{"compound": "HgS", "space_group": "P63mc", "method": "DFT (PBEsol)", "cell parameter a [Å]": 4.161, "length of lattice vector c [Å]": 20.39}
{"compound": "ZnGaInO4", "space_group": "R3m, #160", "method": "PBE0@PBE", "calculated widest band gap in the vicinity of the Fermi level [eV]": 3.617, "calculated energy gap between occupied and unoccupied states [eV]": 3.617, "lab value": "ZnGaInO4 (R-3m): band gap = 3.27 eV (powder, optical gap)"}
{"compound": "NbCoO4(100) slab", "space_group": "C2/m, #12", "system": "11.5 Å film", "method": "PBEsol+U", "remark": "doubtful: the cells may differ in a second way, such as a distortion that only some of them made, so their differences needn't come from the stated change", "conduction band minimum below the vacuum level [eV]": 6.41}
{"compound": "CrFeSb2", "space_group": "P-3m1", "method": "PET-OMat-S (machine-learned potential)", "G_VRH [GPa]": 57.80, "E_VRH [GPa]": 140.1, "C11 [GPa]": 132.3, "C12 [GPa]": 60.22, "C13 [GPa]": 42.10, "C33 [GPa]": 178.6}
{"compound": "VNbO4", "space_group": "P21/c", "system": "(010) surface, 7.1 Å film", "method": "DFT (PBEsol)", "magnetic moment per atom [μB/atom]": 0.27}
{"compound": "Sb2S3", "space_group": "C2/m, #12", "system": "isolated sheet, 2 layers", "method": "PBE+D3(BJ)", "mean nearest-neighbour (NN) spacing [Å]": 2.504, "out-of-plane distance between the outermost atoms [Å]": 15.66, "avg. interlayer spacing [Å]": 9.021}
{"compound": "Ge2BiSb3Te8", "space_group": "Cm, #8", "system": "isolated sheet, 2 layers", "method": "DFT (LDA)", "remark": "doubtful", "work function Φ [eV]": 4.55}
{"compound": "Nb2SSe3", "space_group": "P-6m2, #187", "system": "neutral point defect V_Se (site 2 of 3), 36-atom cell", "method": "PBE+D3(BJ)", "mean radial shift ⟨Δr⟩ of the defect's first neighbours (negative if inward) [Å]": 0.227, "largest host-atom relaxation distance [Å]": 0.507}